First-principles data

Formula & Symmetry & System & Functional & Remark & Result & experimental value \\
\hline
Sc3IrIn2Al3 & P-62m & - & HSE06 hybrid DFT & - & near-Fermi-level density of states (DOS, window half-width ≈ 0.2 eV) 0.303 states/eV per atom & - \\
mitrofanovite Pt3Te4 & R-3m & - & vdW-DF-C09 & - & near-Fermi-level density of states (DOS, window half-width ≈ 0.2 eV) 0.436 states/eV per atom & - \\
CaLuGaSi & Amm2 & - & mBEEF & - & near-Fermi-level density of states (DOS, window half-width ≈ 0.2 eV) 0.628 states/eV per atom & - \\
Ru3Al & Fm-3m & - & HSE06 hybrid DFT & - & near-Fermi-level density of states (DOS, window half-width ≈ 0.2 eV) 0.543 states/eV per atom; spin polarisation of the electronic states near the Fermi level 82.48 %; maximum local spin moment 1.989 μB & - \\
Nb3Sb & Pm-3n & biaxially strained by +2.4% in the (110) plane & optB88-vdW & - & near-Fermi-level density of states (DOS, window half-width ≈ 0.2 eV) 0.643 states/eV per atom; E_strained − E_unstrained 16.43 meV/atom; mean in-plane normal stress in the tension-positive convention 5.633 GPa & - \\
ZrNbF6 & Fm-3m & lattice parameters set to TiNbF6 values & WC & doubtful: a missing or small moment may come from starting with too little spin, or none & near-Fermi-level density of states (DOS, window half-width ≈ 0.2 eV) 0.878 states/eV per atom & - \\
PtNiCuAl3 & P4mm & - & r2SCAN-L & - & near-Fermi-level density of states (DOS, window half-width ≈ 0.2 eV) 0.300 states/eV per atom & - \\
Mg2ScPd3 & P4/mmm & uniaxially strained by +3% along [110], zero transverse strain & r2SCAN+SOC & - & near-Fermi-level density of states (DOS, window half-width ≈ 0.2 eV) 0.444 states/eV per atom; E_strained − E_unstrained 8.052 meV/atom; stress along the uniaxial loading direction (positive for tension) 4.976 GPa & - \\
CaLa2Ga3 & P4/mmm & uniaxially strained by -1.2% along [001] & GGA-PBEsol & - & near-Fermi-level density of states (DOS, window half-width ≈ 0.2 eV) 0.810 states/eV per atom; E_strained − E_unstrained 0.258 meV/atom; stress along the uniaxial loading direction (positive for tension) -0.342 GPa & - \\
ScSe & P-6m2 & - & GGA-PBEsol & - & near-Fermi-level density of states (DOS, window half-width ≈ 0.2 eV) 1.363 states/eV per atom; average band velocity magnitude at E_F 2.311 10⁵ m/s; modulus of rigidity (Hill average) 59.07 GPa; E_VRH 145.4 GPa; elastic constant C11 140.7 GPa; elastic constant C12 55.01 GPa & - \\
Au2AgInSb & P3m1 & - & HSE06 hybrid DFT & doubtful: it relaxed to a cell whose proportions differ from the given one's by over 8% & near-Fermi-level density of states (DOS, window half-width ≈ 0.2 eV) 0.304 states/eV per atom & - \\
YV2Ga2 & I4/mmm & - & OFR2 & - & near-Fermi-level density of states (DOS, window half-width ≈ 0.2 eV) 0.952 states/eV per atom & - \\
TaCo3 & Pmmn & - & rMS-RPBEl & - & near-Fermi-level density of states (DOS, window half-width ≈ 0.2 eV) 0.787 states/eV per atom; spin polarisation of the electronic states near the Fermi level -36.52 %; maximum local spin moment 1.348 μB & - \\
Ru3Ni & P-6m2 & - & r2SCAN meta-GGA & - & near-Fermi-level density of states (DOS, window half-width ≈ 0.2 eV) 0.918 states/eV per atom; average band velocity magnitude at E_F 4.230 10⁵ m/s; intraband plasma frequency ω_p (isotropic average) 6.606 eV; basal-plane Drude plasma energy ħω_p 7.058 eV; c-axis unscreened plasma energy 5.592 eV; ρ × λ (directional average) 6.045 10⁻¹⁶ Ω m² & - \\
PdSb2 & Pnnm & - & DFT-LDA & - & near-Fermi-level density of states (DOS, window half-width ≈ 0.2 eV) 0.426 states/eV per atom & - \\
Fe3Si & Fm-3m & -2.4% uniaxial strain along [001] & HISS & - & near-Fermi-level density of states (DOS, window half-width ≈ 0.2 eV) 0.230 states/eV per atom; spin polarisation of the electronic states near the Fermi level -6.84 %; maximum local spin moment 2.986 μB & unstrained Fe3Si (DO3 ordered, Fm-3m): ordered moment 1.35 μB (for Fe, polarized neutron diffraction) \\
V2Co & I4/mcm & - & LAK & - & near-Fermi-level density of states (DOS, window half-width ≈ 0.2 eV) 1.137 states/eV per atom & - \\
SrRhSn & P4/nmm & - & BEEF-vdW & doubtful: the average over energy may be far from the value at the Fermi level itself, and can even change the other way & near-Fermi-level density of states (DOS, window half-width ≈ 0.2 eV) 0.930 states/eV per atom & - \\
tetragonal YC2 & - & uniaxially strained by +2% along [110] & GGA-PBEsol & - & near-Fermi-level density of states (DOS, window half-width ≈ 0.2 eV) 0.254 states/eV per atom; average band velocity magnitude at E_F 9.303 10⁵ m/s; E_strained − E_unstrained 3.433 meV/atom; stress along the uniaxial loading direction (positive for tension) 3.979 GPa & - \\
gamma′-Ni3Al & Pm-3m & +1.2% biaxial strain in the (110) plane & HSE06 hybrid DFT & - & near-Fermi-level density of states (DOS, window half-width ≈ 0.2 eV) 0.225 states/eV per atom; spin polarisation of the electronic states near the Fermi level 20.46 %; maximum local spin moment 0.535 μB; E_strained − E_unstrained 3.584 meV/atom; mean in-plane normal stress in the tension-positive convention 4.261 GPa & unstrained Ni3Al (cubic Cu3Au type (L1_2), Pm-3m): ordered moment 0.075 μB (for Ni, magnetisation) \\
eta-AuSn4 & Ccce & uniaxially strained by -0.8% along [100] & MVS & - & near-Fermi-level density of states (DOS, window half-width ≈ 0.2 eV) 0.369 states/eV per atom & - \\
In2B2P3Sb & R3m & - & GGA-PBEsol & - & near-Fermi-level density of states (DOS, window half-width ≈ 0.2 eV) 0.037 states/eV per atom; modulus of rigidity (Hill average) 43.07 GPa; E_VRH 110.1 GPa; elastic constant C11 131.9 GPa; elastic constant C12 50.65 GPa; elastic constant C13 45.48 GPa & - \\
CuGaSe2 & P3m1 & on the lattice of CuInSe2 & optB88-vdW & - & near-Fermi-level density of states (DOS, window half-width ≈ 0.2 eV) 0.246 states/eV per atom & - \\
WIr & P4/mmm & - & GGA-PBEsol & - & near-Fermi-level density of states (DOS, window half-width ≈ 0.2 eV) 0.451 states/eV per atom; average band velocity magnitude at E_F 7.605 10⁵ m/s; modulus of rigidity (Hill average) 209.4 GPa; E_VRH 528.0 GPa; elastic constant C11 742.5 GPa; elastic constant C12 109.0 GPa & - \\
Pt3Au2 & P-3m1 & biaxially strained by +1% in the (11-20) plane & LDA (VWN) & - & near-Fermi-level density of states (DOS, window half-width ≈ 0.2 eV) 0.974 states/eV per atom & - \\
HfTaIn4 & P4/mmm & biaxially strained by -2% in the (001) plane & r2SCAN-L & - & near-Fermi-level density of states (DOS, window half-width ≈ 0.2 eV) 0.416 states/eV per atom; E_strained − E_unstrained 9.705 meV/atom; mean in-plane normal stress in the tension-positive convention -3.920 GPa & - \\
Ga3Al2N4P & R3m & biaxially strained by -1% in the (10-10) plane & r2SCAN meta-GGA & - & near-Fermi-level density of states (DOS, window half-width ≈ 0.2 eV) 0.059 states/eV per atom; E_strained − E_unstrained 2.540 meV/atom; mean in-plane normal stress in the tension-positive convention -3.386 GPa & - \\
V3Pd4 & P6/mmm & - & r2SCAN+SOC & - & near-Fermi-level density of states (DOS, window half-width ≈ 0.2 eV) 0.841 states/eV per atom & - \\
Cd3BeN2O & P4/mmm & lattice parameters set to Ca3BeN2O values & GGA-PBEsol & - & near-Fermi-level density of states (DOS, window half-width ≈ 0.2 eV) 0.106 states/eV per atom & - \\
NbMoGe2 & P3m1 & - & HSE06 hybrid DFT & - & near-Fermi-level density of states (DOS, window half-width ≈ 0.2 eV) 0.410 states/eV per atom & - \\
ZrPd2In & P6_3/mmc & - & GGA-PBEsol & - & near-Fermi-level density of states (DOS, window half-width ≈ 0.2 eV) 0.626 states/eV per atom; modulus of rigidity (Hill average) 46.24 GPa; E_VRH 126.0 GPa; elastic constant C11 232.9 GPa; elastic constant C12 121.7 GPa; elastic constant C13 104.3 GPa & - \\
ordered Ge0.75Sn0.25 & C2/m & - & optB86b-vdW & - & near-Fermi-level density of states (DOS, window half-width ≈ 0.2 eV) 0.044 states/eV per atom & - \\